Computed values

According to PET-OMat-S (machine-learned potential), CoIrGeSi in P21 has a formation enthalpy of -0.35 eV/atom.
According to PBE+D3, a two-dimensional crystal of Bi2Sb2Se3Te3 in Cm (1 ML) (remark: doubtful: it includes the strain energy of another functional's geometry) has a formation enthalpy of -0.17 eV/atom.
At the DFT-HSE06 level, a two-dimensional crystal of TiZr2Se6 shows an ionisation energy of 5.92 eV.
According to DFT (LDA), Li3Sb in P63/mmc has an average volume per atom of 18.3 Å^3/atom. In experiments on Li3Sb (P63/mmc), the volume is 19.88 Å³/atom (diffraction).
According to DFT-PBEsol, the (110) surface of chalcopyrite CdGeP2 in I-42d (10.1 Å film) has a theoretical energy gap of 0.90 eV. Experiment gives bulk CdGeP2 (I-42d) a band gap of 1.8 eV (0 K).
At the DFT (LDA) level, the Ni2FeMn(110) surface in Pmmm (d_slab = 4.0 Å) (remark: not the ground state) shows a density of electronic states g(E) within roughly 0.2 eV on either side of the Fermi level of 0.999 states/eV per atom, a spin polarization around the Fermi energy of -46.64 % and a maximum local spin moment of 3.578 μB.
According to DFT-HSE06, a two-dimensional crystal of boron arsenide in P63/mmc (3-layer stack) has a theoretical minimum direct band gap of 0.400 eV. Measurements on bulk BAs (F-43m) find a smallest direct gap of 4.12 eV (298 K, ellipsometry).
At the DFT-PBE level, ZrGeSi4O12 in C222 (remark: doubtful: it includes the strain energy of another functional's geometry) shows a formation enthalpy of -2.55 eV/atom.
At the DFT-PBEsol level, zinc blende aluminum nitride shows a Voigt–Reuss–Hill shear modulus of 118.8 GPa, a VRH Young's modulus of 297.7 GPa, an elastic modulus C11 of 286.3 GPa, an elastic modulus C12 of 157.5 GPa, an elastic modulus C44 of 179.0 GPa and a Poisson's ratio (Voigt–Reuss–Hill average) of 0.253. Experiment gives AlN (P63mc) a shear modulus of 126 GPa (ceramic, hot-pressed), a Young's modulus of 345 GPa (298 K) and a Poisson's ratio of 0.26.
According to DFT (LDA), a sheet of AuAsP2Se7 in C2 (2 layers) (remark: doubtful) has an electron affinity (EA) of 4.61 eV.
According to DFT-PBE, the Sc4YN5(100) surface in C2/m (d_slab = 9.3 Å) (remark: doubtful: it includes the strain energy of another functional's geometry) has a surface energy σ of 2.89 J/m².
According to PET-OMat-S (machine-learned potential), the MgLiAs(110) surface in F-43m (d_slab = 11.0 Å) has a surface energy σ of 0.65 J/m².
According to DFT-PBE, Ga3Al3As3Bi2Sb in Cm has a shortest nearest-neighbor distance of 2.508 Å.
According to SevenNet-0 (machine-learned potential), the Ni3Pd(110) surface in Pmmm (d_slab = 8.3 Å) has a surface energy σ of 1.38 J/m².
At the PW91 level, the (11-20) surface of delta-WN in P-6m2 (7.1 Å film) shows a density of electronic states g(E) within roughly 0.2 eV on either side of the Fermi level of 0.606 states/eV per atom.
At the EAM (force field) level, the 2H-gold(0001) surface (d_slab = 7.3 Å) shows a surface energy σ of 0.79 J/m². Measurements on Au (fcc, Fm-3m) find a mean surface energy of 1.4 J/m².